When monoclinic S1 Se1 Te2 Zn4 [Pm] is calculated with DFT (PBE), the average electron effective mass is 0.09 m_e. When orthorhombic Cd4 Hg1 Te5 [Imm2] is calculated with Stillinger-Weber (force field), the incompressibility is 43 GPa. We ran DFT (PBEsol) on rhombohedral Al4 Ga1 N5 [R3m] ((0001) biaxial strain, ε = +0.8%) and found that its reciprocal of the direction-averaged inverse hole effective mass is 0.687 m_e, its elastic strain energy is 1.937 meV atom⁻¹ and its average of the two in-plane principal stresses (tension taken as positive) is 3.747 GPa. When tetragonal K1 Li1 Se1 [P4/nmm] (+1.6% uniaxial deformation along [100]) is calculated with DFT (PBEsol), the lattice parameter c is 7.139 angstrom, the mass per unit volume is 2.882 g/cc, the average nearest-neighbor distance is 2.838 angstrom, the distance from lithium to the closest atom in its first coordination shell is 2.615 angstrom, the longest center-to-vertex distance in the Li coordination polyhedron is 2.650 angstrom and the mean ε_trans is -0.366 %. As measured, unstrained K1 Li1 Se1 (P4/nmm) has a = 4.517, c = 7.241 Å (Guinier X-ray powder diffraction). We ran SevenNet-0 (machine-learned potential) on tetragonal Ca1 O6 Sr1 Ti2 [P4/mmm] and found that its polycrystalline shear modulus in the Voigt-Reuss-Hill approximation is 96.96 GPa, its Hill-averaged Young's modulus is 244.8 GPa, its elastic stiffness c11 is 310.2 GPa, its elastic stiffness c12 is 104.1 GPa, its elastic stiffness c13 is 100.7 GPa and its elastic stiffness c33 is 312.0 GPa. We ran DFT (PBE) on wurtzite ZnO [P63mc] (+0.5% uniaxial strain along [0001]) and found that its average volume per atom is 12.4 Å^3/atom. In experiments on unstrained ZnO (P63mc), the volume is 11.90 Å³/atom (293 K, diffraction). When orthorhombic Ba1 O6 Pb1 Ti2 [Pmm2] is calculated with PBEsol+U (remark: doubtful), the reciprocal of the direction-averaged inverse hole effective mass is 0.890 m_e. We ran PBE+D3(BJ) on trigonal Pt1 S1 Se3 V1 [P3m1] and found that its unit cell dimension a is 3.557 angstrom, its lattice parameter c is 10.54 angstrom, its mass per unit volume is 7.403 g/cc, its average nearest-neighbor distance is 2.473 angstrom, its distance from platinum to the closest atom in its first coordination shell is 2.401 angstrom and its longest center-to-vertex distance in the Pt coordination polyhedron is 2.479 angstrom.